First-principles data

Ba2HfZrO6 (P4/mmm, tetragonal) (lattice fixed to that of Sr2HfZrO6) was studied in HSE03, where its theoretical minimum direct band gap equals 4.845 eV. Within B3LYP, GeSi2 (P3m1, trigonal) is found to have a theoretical minimum direct band gap of 2.179 eV. Li3LaPSb (P3m1, trigonal) was studied in DFT (LDA), where its theoretical minimum direct band gap equals 0.948 eV. wurtzite GaAs (P63mc) (+1.2% uniaxial strain along [0001]) was studied in B3LYP, where its theoretical minimum direct band gap equals 1.528 eV. When unstrained GaAs (zincblende, F-43m) is measured, the band gap is 1.43 eV. Ga2Ge4O11 (P-1, triclinic) (lattice fixed to that of In2Ge4O11) was studied in r2SCAN+rVV10, where its theoretical minimum direct band gap equals 2.230 eV. Within WC, Ag2SeBr6 (Fm-3m, cubic) is found to have a theoretical minimum direct band gap of 0.856 eV. SnGeO4 (P-3m1, trigonal) was studied in DFT (LDA), where its theoretical minimum direct band gap equals 2.074 eV. Within HSE06@PBE, HfSSe (P2/m, monoclinic) (uniaxial [001] strain of -1%) is found to have a theoretical minimum direct band gap of 1.469 eV. w-BN (P6_3mc, hexagonal) (+2% (11-20) biaxial strain, out-of-plane dimension fixed) was studied in HSE06@PBE, where its theoretical minimum direct band gap equals 9.670 eV. In experiments on BN (hexagonal (layered), P63/mmc), the smallest direct gap is 6.42 eV (film, 300 K, photocurrent excitation spectroscopy). Ge3Si3N8 (C2) (+1% uniaxial strain along [100]) was studied in PBEsol+D3(BJ), where its theoretical minimum direct band gap equals 2.875 eV. Mo2SeS3 (P3m1, trigonal) ((0001)-plane biaxial strain: +0.8%) was studied in HSE06@PBE, where its theoretical minimum direct band gap equals 1.642 eV. polar orthorhombic ZrO2 was studied in r2SCAN+rVV10, where its theoretical minimum direct band gap equals 4.497 eV. When ZrO2 (monoclinic, P21/c) is measured, the smallest direct gap is 5.3 eV (electron energy loss spectroscopy).